Calculated properties

Calculations on strontium cobaltate (Cmcm, No. 63) with r²SCAN+U yield a calculated smallest direct gap of 1.28 eV. With r²SCAN, we obtain for LiMn2RuO6 (R3) a calculated smallest direct gap of 0.08 eV. With HSE06, we obtain for CsLa₂CuSe₆ (C2/m, No. 12) a calculated smallest direct gap of 1.56 eV. With HSE06, we obtain for RbCu₂VS₄ (Ama2, No. 40) a calculated smallest direct gap of 2.22 eV. Experiment gives it a band gap of 1.45 eV (optical measurement). With HSE06, we obtain for Nb₂Fe₂SnTe (I4̄2d, No. 122) a calculated smallest direct gap of 1.50 eV. With r²SCANh, we obtain for Na₃Al₃P₄ (P4̄3m, No. 215) a calculated smallest direct gap of 1.50 eV, a density of 2.20 g cm⁻³ and a formation energy with respect to competing phases of 390 meV/atom. Calculations on K₂YBiSe₄ (P2/m, No. 10) with HSE06 yield a calculated smallest direct gap of 2.58 eV. With HSE06, we obtain for NaMgAlF6 (R3) a calculated smallest direct gap of 9.63 eV. With HSE06, we obtain for TlLuSe₂ (P6₃/mmc, No. 194) a calculated smallest direct gap of 2.72 eV. With HSE06, we obtain for lithium orthoantimonate (Cmcm, No. 63) a calculated smallest direct gap of 4.07 eV. With HSE06, we obtain for BaAg₂ZrS₄ (I222, No. 23) a calculated smallest direct gap of 1.97 eV. Calculations on KPb₂BiO₆ (C2/m, No. 12) with HSE06 yield a calculated smallest direct gap of 2.60 eV.